Computed values

Task: estimate the r2SCAN+U+rVV10 result for KSr2MnBr8 [P2/m].
Answer: energy above hull (E_hull) 120 meV per atom and crystallographic density Dx 3.65 g/cm^3

Task: estimate the r2SCAN shifted to the HSE06 gap result for CsRbCO3 [C2/c].
Answer: long-wavelength index of refraction 1.60, high-frequency dielectric constant ε∞ 2.55, RI at 589 nm 1.61, birefringence in the long-wavelength limit 0.096, birefringence at a wavelength of 589 nm 0.102 and constringence 62

Task: estimate the r²SCAN result for Mg2Pt3Zn4 [C2/m].
Answer: interband imaginary permittivity ε″ at 3 eV 12 and interband imaginary permittivity ε″ at 5 eV 6.7

Task: estimate the r²SCAN result for Ca2Rh3Ir [R-3m] (remark: metallic, and in good metals electrons carry most of the heat).
Answer: B/G 2.54, longitudinal elastic wave velocity (vl) 4.95 km/s, transverse acoustic velocity 2.51 km/s, Debye velocity 2.82 km/s, Debye temperature θD 322 K and glass limit of κ_lat 0.82 W/m·K

Task: estimate the r²SCAN result for PdCu4 [P4_2/m].
Answer: unscreened Drude ħω_p 6.40 eV, unscreened plasma energy (minimum over polarisation directions) 6.14 eV, −ε1/ε2 at 633 nm 0.79, total solar absorptance of an opaque surface 28 %, T_vis of a 10 nm film 30 % and spectral width of the indefinite-permittivity range 0.00 eV

Task: estimate the r2SCAN+U+rVV10 result for BaFeCl4 [I4_122].
Answer: energy separation to the next valence band of the same spin 1.16 eV

Q: What does r²SCAN give for YSiS3 [P2_1/c]?
A: The volume per atom is 21.4 Å³/atom.

Q: What does r²SCAN give for MgAu2O4 [I41/a]?
A: The crystallographic density Dx is 9.66 g/cm^3.

Q: What does r2SCAN+U give for UTiF6 [Immm]?
A: The volume per atom is 19.9 Å³/atom.

Task: estimate the r²SCAN result for ScZrFeIr [F-43m].
Answer: DOS at the Fermi level 0.36 per eV per atom

Task: estimate the r²SCAN result for Sr2AuGa5 [Cmcm].
Answer: interband imaginary permittivity ε″ at 3 eV 15 and interband imaginary permittivity ε″ at 5 eV 4.7

Q: What does r²SCAN give for ScZnAl2 [P4/mmm]?
A: The DOS at the Fermi level is 0.29 per eV per atom.

Task: estimate the r2SCAN+U result for SrPaMo2O8 [I-4].
Answer: 6d orbital population per Pa atom (occupied states) 1.5, protactinium 6d band centre (filled states only, valence band top at zero) -5.53 eV, 5f orbital population per Pa atom (occupied states) 1.4, protactinium 5f band centre (filled states only, valence band top at zero) -3.67 eV, 4d orbital population per Mo atom (occupied states) 3.6 and molybdenum 4d band centre (filled states only, valence band top at zero) -4.91 eV

Task: estimate the r²SCAN result for CuAu2Zn6 [C2/m].
Answer: C11 181 GPa, C12 110 GPa, C13 83.4 GPa, C22 147 GPa, C23 108 GPa and C33 168 GPa

Task: estimate the r²SCAN result for Heusler LiAg2In.
Answer: unscreened Drude ħω_p 8.33 eV, lowest plasmon energy 2.63 eV, photon-energy span of the clear window above the plasmon 0.00 eV, −ε1/ε2 at 633 nm 5.4, total solar absorptance of an opaque surface 19 % and T_vis of a 10 nm film 62 %

Q: What does r²SCAN give for Ca8N4Se [F-43m]?
A: The B/G is 4.17, the longitudinal elastic wave velocity (vl) is 5.25 km/s, the transverse acoustic velocity is 2.24 km/s, the Debye velocity is 2.53 km/s, the Debye temperature θD is 265 K and the glass limit of κ_lat is 0.67 W/m·K.

Q: What does r²SCAN give for hcp Li [P63/mmc]?
A: The unscreened Drude ħω_p is 6.73 eV, the unscreened plasma energy (minimum over polarisation directions) is 6.63 eV, the lowest plasmon energy is 7.37 eV, the threshold photon energy ħω_ib for interband absorption is 0.97 eV, the −ε1/ε2 at 633 nm is 6.4 and the total solar absorptance of an opaque surface is 8 %.
Experimentally, Li (Im-3m) has a plasma energy of 6.4 eV (Drude fit to optical data).

Task: estimate the r2SCAN+rVV10 result for Fr2P3 [Fmmm].
Answer: hole mass along the b-axis 0.55 m₀, mh* (∥ c) 0.95 m₀ and hole mass along the a-axis 3.4 m₀

Task: estimate the r²SCAN result for BaMg4AuZn2 [R-3m].
Answer: lightness (L*) 89, colour parameter a* -3, yellowness (b*) 0.00 and metric chroma C*ab 3

Q: What does r²SCAN give for YRhPtAu [Pmmm]?
A: The real dielectric function ε1(633 nm) is 14 and the imaginary part of the dielectric constant at a wavelength of 633 nm is 26.

Q: What does r²SCAN give for CsNpO4 [P4/mmm]?
A: The EFG tensor eigenvalue Vzz for Cs is 0.40 ×10²¹ V/m², the electric field gradient asymmetry η at the cesium nucleus is 0.00, the abs(CQ) for Cs is 0.033 MHz, the maximum cesium nuclear quadrupole resonance (NQR) frequency is 0.007 MHz, the EFG tensor eigenvalue Vzz for Np is 109 ×10²¹ V/m² and the electric field gradient asymmetry η at the neptunium nucleus is 0.00.

Q: What does r²SCAN give for TmPdAl [Pnma]?
A: The C_abs/V of a small sphere in water (400–700 nm) is 20 μm²/μm³ and the C_abs/V of a small sphere in water (700–1350 nm) is 4.5 μm²/μm³.

Task: estimate the r2SCAN+rVV10 result for Rb2Pd4U6Se17 [P4/mnc].
Answer: 4p orbital population per Rb atom (occupied states) 6.0, rubidium 4p band centre (filled states only, valence band top at zero) -11.07 eV, 4d orbital population per Pd atom (occupied states) 9.0, palladium 4d band centre (filled states only, valence band top at zero) -3.10 eV, 6d orbital population per U atom (occupied states) 2.4 and 5f orbital population per U atom (occupied states) 2.9

Task: estimate the r²SCAN result for tantalum digermanide [I4/mmm].
Answer: shear modulus 134 GPa, Young's modulus (Y) 316 GPa, negative ratio of transverse to axial strain 0.18, crystallographic density Dx 11.2 g/cm^3, incompressibility K 162 GPa and universal anisotropy index (5G_V/GR + KV/KR − 6) 0.61
When TaGe2 (CrSi2 type, P6222) is measured, the density is 11.392 g/cm³ (X-ray density).

Q: What does r²SCAN give for Ta2Ru5SiB2 [P4/mbm]?
A: The C11 is 521 GPa, the C12 is 221 GPa, the C13 is 188 GPa, the C33 is 535 GPa, the C44 is 163 GPa and the C66 is 189 GPa.

Q: What does r2SCAN+rVV10 give for C4H14Cl4CuN2 [P2_1/c]?
A: The effective density of states in the valence band at 300 K is 5.9e+20 cm⁻³, the energy separation to the next valence band of the same spin is 0.00 eV and the ΔE to VB top of opposite spin is 0.53 eV.

Q: What does r2SCAN+U give for Li2YNpF8 [I-4]?
A: The average QTAIM atomic volume of Li is 3.1 Å^3, the average QTAIM atomic volume of Y is 11.7 Å^3, the average QTAIM atomic volume of Np is 17.8 Å^3 and the average QTAIM atomic volume of F is 14.6 Å^3.

Task: estimate the r²SCAN result for antiperovskite MgNi3C.
Answer: crystallographic density Dx 6.51 g/cm^3

Q: What does r²SCAN give for Y2Ti4O11 [C2/c]?
A: The C44 is 79.2 GPa, the C55 is 76.2 GPa, the C66 is 60.2 GPa, the C15 is 25.1 GPa, the C25 is -3.9 GPa and the C35 is 3.9 GPa.

Q: What does r²SCAN give for Sc6Ru5Al [Immm]?
A: The C_abs/V of a small sphere in water (400–700 nm) is 15 μm²/μm³ and the C_abs/V of a small sphere in water (700–1350 nm) is 6.8 μm²/μm³.

Task: estimate the r²SCAN result for Mo2RhIr [Pmm2].
Answer: intraband plasma frequency 6.75 eV, RMS Fermi velocity 6.10 ×10⁵ m/s, interconnect figure of merit ρλ 6.89 ×10⁻¹⁶ Ω m², lowest free-carrier plasma energy 6.29 eV, largest principal value of ωp 7.41 eV and figure of merit ρλ along the optimal transport axis 5.59 ×10⁻¹⁶ Ω m²

Q: What does GW (G0W0@r2SCAN) give for Sr2CoO2Cl2 [I4/mmm]?
A: The theoretical smallest direct band-gap energy Eg,dir is 3.24 eV, the theoretical band gap including spin-orbit coupling is 3.21 eV, the Z factor at the valence band edge is 0.69 and the quasiparticle renormalization factor Z at the CBM is 0.67.